## lanthanum gallium titanium oxide (LaGaTiO5) (space group No. 15), (110) face, outermost layer O, subsurface LaGaO, from the bulk band edges
DFT (r2SCAN) results
E_vac − E_VBM: 5.83 eV

## potassium bismuth copper sulfide (KBi2CuS4) (space group No. 36), (130) face, outermost layer Cu, subsurface K, from the bulk band edges
hybrid DFT (HSE06) results
CBM depth below vacuum: 3.34 eV

## Sr-Pd-Tl compound Sr4PdTl3 (space group No. 123), palladium–thallium anti-site defect pair, charge: 0
DFT (r2SCAN) results
energy cost of swapping two nearby atoms: 0.45 eV

## alpha-SnS (space group No. 62), Sb substituting for Sn (SbSn)
hybrid DFT (HSE06) results
remark: further charges may be stable
(+1/0) CTL above the VBM: 1.18 eV
(+1/0) CTL below the CBM: 0.00 eV

## strontium yttrium cobalt oxide (Sr3YCoO6) (space group No. 167), (11-20) face, outermost layer 2 Sr, subsurface 2 O
r2SCAN+U results
direction-averaged surface stress (tensile positive): 0.9 N/m

## anti-PbO-type CoSe
r2SCAN+rVV10 results
cell volume per atom: 18.4 Å³/atom
expt.: CoSe (P63/mmc): volume = 15.12 Å³/atom (diffraction)

## Bi2Sr2O2Se3 (space group No. 12), Pb substituting for Bi (PbBi)
hybrid DFT (HSE06) results
(0/-1) CTL above the VBM: 0.00 eV
(0/-1) CTL below the CBM: 1.69 eV

## La2O3, La migration by the vacancy mechanism, hexagonal, charge -3
DFT (r2SCAN) results
remark: not checked against measurements
migration energy for a nearest-neighbour jump of 3.77 Å: 1.83 eV